Calculated properties

At the DFT (PBEsol) level, the (001) surface of OsSe2 (Pa-3) (5.9 Å film) shows a surface energy of 1.33 J/m².
At the HSE06@PBE level, the LiNbS$_3$ (11$\bar{2}$0) surface (R3c) (t$_{film}$ = 6.3 Å) shows an electron affinity of 4.46 eV.
According to r2SCAN meta-GGA, TiS (P$\bar{6}$m2) (remark: doubtful) has a density of states within about 0.2 eV of the Fermi level of 0.150 states/eV per atom.
At the revPBE level, a neutral native Ba interstitial in Ba$_2$TiNbO$_6$ (P4/mmm) (30-atom cell, μ$_i$ = μ$_i$(pure element)) (remark: doubtful: it includes the strain energy of another functional's geometry) shows a formation energy of 13.01 eV.
At the DFT (PBEsol) level, a neutral Si-on-As antisite defect in ZnSiAsSb (R3m) (28-atom simulation cell) shows a mean outward shift of the defect site's first shell of neighbours of -0.056 Å and a largest shift of a host atom of 0.069 Å.
According to DFT (PBEsol), Si-site In (next to 4 C) in Si$_4$C$_3$Ge (Amm2) (site fraction 1/16) has a density of states within about 0.4 eV of the Fermi level of 0.081 states/eV per atom.
At the DFT (PBE) level, Ti4Co4SbAs3 (P-43m) (remark: doubtful) shows a hole mass (harmonic mean over directions) of 1.419 m_e.
At the PBE+D3(BJ) level, a nanosheet of Bi$_2$Sb$_2$SeTe$_5$ (Pm) (1L) (remark: doubtful) shows an ionization energy of 5.30 eV.
At the MACE-MPA-0 (machine-learned potential) level, the CaCN$_2$ (11$\bar{2}$0) surface (R$\bar{3}$m) (t$_{film}$ = 7.4 Å) shows a surface energy of 0.72 J/m².
At the r2SCAN meta-GGA level, TaVNb$_2$O$_{10}$ (Cm) shows a density of 5.167 g/cm³, a mean distance to the nearest neighbour of 1.855 Å, a lattice constant a of 7.622 Å, a lattice constant b of 7.533 Å, a lattice constant c of 6.799 Å and a β of the conventional cell of 108.0 °.
According to DFT (PBEsol), InGaSbBi (R3m) has a lowest optical phonon at the zone centre (negative if imaginary) of 29.95 cm⁻¹.
At the DFT (PBE) level, ZnSiO$_3$ (C2/m) shows a formation energy of -2.04 eV per atom. In the lab, ZnSiO3 (phase not stated) shows a formation enthalpy of -1260 kJ/mol (298 K).
At the DFT (PBEsol) level, PtPdGeSi (Pmn2$_1$) shows a volume of 15.4 Å³ per atom.
At the MACE-MPA-0 (machine-learned potential) level, Sn$_2$HfGe$_3$Si$_2$O$_{16}$ (Pmm2) shows a shear modulus (Hill average) of 117.3 GPa, a Young's modulus (Hill average) of 296.7 GPa, a highest zone-centre vibration of the computed cell of 827.5 cm⁻¹ and an energy of mixing from SnGe2SiO8 and SnHf2SiO8 in the Imm2 structure of 12.68 meV/atom.
At the EAM (force field) level, Ti2Co3Al3 (R3m) shows a volume of 14.9 Å³ per atom.
According to DFT (PBE), wurtzite ZnS (P63mc) has a volume of 20.6 Å³ per atom. In the lab, it shows a volume of 19.81 Å³/atom (diffraction).
At the DFT (PBEsol) level, the (100) surface of Mn2CoNiP2 (Pmn21) (6.8 Å film) shows a surface energy of 2.31 J/m².
At the DFT-LDA level, Hf-site Ta (site 1 of 2) in Hf$_3$Si$_3$P$_8$ (Imm2) (site fraction 1/6) shows a density of states within about 0.4 eV of the Fermi level of 0.362 states/eV per atom.
At the DFT (PBEsol) level, InBAl$_2$SbP$_3$ (Pmm2) shows a calculated band gap of 0.60 eV.
At the DFT (PBEsol) level, a neutral Mg-site vacancy (site 2 of 2) in ordered Mg$_{0.6}$Zn$_{0.4}$O (R$\bar{3}$m) (40-atom simulation cell) shows a calculated widest gap near the Fermi level of 2.731 eV and a calculated gap between filled and empty levels of 0.000 eV.
At the DFT (PBE) level, a neutral Se-site vacancy (site 1 of 3) in ordered MgTe$_{0.25}$Se$_{0.75}$ (R3m) ((0001) biaxial strain ε = -3% (indexed on the ordered crystal's axes), 32 atoms per cell) shows a mean outward shift of the defect site's first shell of neighbours of -0.239 Å and a largest shift of a host atom of 0.419 Å.
At the SevenNet-l3i5 (machine-learned potential) level, a neutral Li-on-Hg antisite defect in B2 LiHg (32-atom host supercell, Hg-rich regime) shows a formation energy of 0.95 eV.
At the PW91 level, a film, in (001) orientation, of Mo$_2$Fe (≈13-Å-thick layer, film plane {110} in the underlying cubic frame, outermost Mo exchanged for Re) shows a work function of 5.33 eV.
At the r2SCAN meta-GGA level, ZrTaC$_2$ (R$\bar{3}$m) shows a density of states within about 0.4 eV of the Fermi level of 0.267 states/eV per atom.